First-principles data

GFN1-xTB (tight binding) gives rhombohedral tungsten(IV) sulfide (strained +6.75% in shear between [11-20] and [0001]) (remark: doubtful: it relaxed to a cell whose proportions differ from the given one's by over 8%) a lowest Γ-point phonon frequency excluding acoustic modes (imaginary reported as negative) of 308.6 cm⁻¹.

LDA gives Sc3GeSe2 [Immm] (-3% uniaxial strain along [100]) a volume of 19.0 Å^3/atom.

In the lab, Cu2ZnGeSe4 (tetragonal) shows a band gap of 1.63 eV. mBEEF gives stannite Cu2ZnGeSe4 [I-42m] a calculated bandgap energy of 0.17 eV.

MACE-MPA-0 (machine-learned potential) gives Pt2Si3Ge [Pm] an incompressibility of 153 GPa.

r²SCAN gives Sc6Sb2PS3 [C2/m] a calculated density of 4.337 g/cm3, an average nearest-neighbor distance of 2.664 angstrom, an a of 6.716 angstrom, a b-axis length of 11.60 angstrom, a lattice constant c of 6.682 angstrom and a lattice angle β of the conventional cell of 109.6 °.

PET-MAD-S 1.6+D3(BJ) (machine-learned potential) gives SrHfO3 [Cmcm] (-2% biaxial strain in the (001) plane) a volume of 13.2 Å^3/atom.

Measurements on InTe (I4/mcm) find a band gap of 0.22 eV (polycrystal, optical absorption). SCAN gives NaCl-type indium(II) telluride a calculated bandgap energy of 0.00 eV.

r²SCAN0 predicts that Cu2In4BiSbTe4 [C222] has a calculated bandgap energy of 1.17 eV.

HSE06+D3(BJ) predicts that TaMoS3Te [P3m1] (ε_biax = +2% in the (0001) plane) has a DOS within ~0.2 eV of E_F of 0.162 states/eV per atom, a spin polarisation near the Fermi level of -55.62 %, a maximum local spin moment of 0.374 μB, an energy relative to the unstrained structure of 11.16 meV/atom and an average of the two in-plane principal stresses (tension taken as positive) of 4.461 GPa.

PBEsol gives Rb2LiTcO4 [I-4] an incompressibility of 41 GPa.

SevenNet-0 (machine-learned potential) predicts that NbW3S8 [R-3m] (remark: doubtful: it includes the strain energy of another functional's geometry) has a ΔH_mix relative to NbS2 (R-3m) and WS2 (R-3m) of 5.782 meV/atom.

r²SCAN predicts that Al2PSb [R3m] (at 4 GPa) (remark: without LO-TO splitting) has a maximum zone-center phonon frequency (no LO-TO splitting) of 462 cm⁻¹.